## AlGa<sub>2</sub>SbO<sub>7</sub> [Cm, no. 8]
r2SCAN results
formation energy per atom: -2.00 eV per atom

## rock-salt SrO, (001) biaxial strain, ε = -1.6%
PET-OMat-S (machine-learned potential) results
atomic volume: 17.2 A^3/atom
experiment: unstrained SrO (Fm-3m): volume = 17.18 Å³/atom (diffraction)

## NaAuC2 [P-6m2]
HSE06 results
calculated E<sub>gap</sub>: 2.84 eV

## Y2SbSe [C2/m]
MACE-MPA-0 (machine-learned potential) results
frequency of the highest optical mode at Γ in the computed cell: 184.0 cm⁻¹

## zinc-blende BeS [F-43m], +3% biaxial strain in the (001) plane
PBEsol results
remark: without LO-TO splitting
top zone-centre optical mode: 551 cm⁻¹

## Ta<sub>5</sub>Al [Cmmm, no. 65]
PBEsol results
B<sub>0</sub>: 192 GPa

## MgScIrCu [F-43m]
HSE06 results
calculated E<sub>gap</sub>: 0.00 eV

## Na<sub>2</sub>CdZrO<sub>4</sub> [I-4, no. 82]
AK13 results
electron effective mass m*: 0.88 mₑ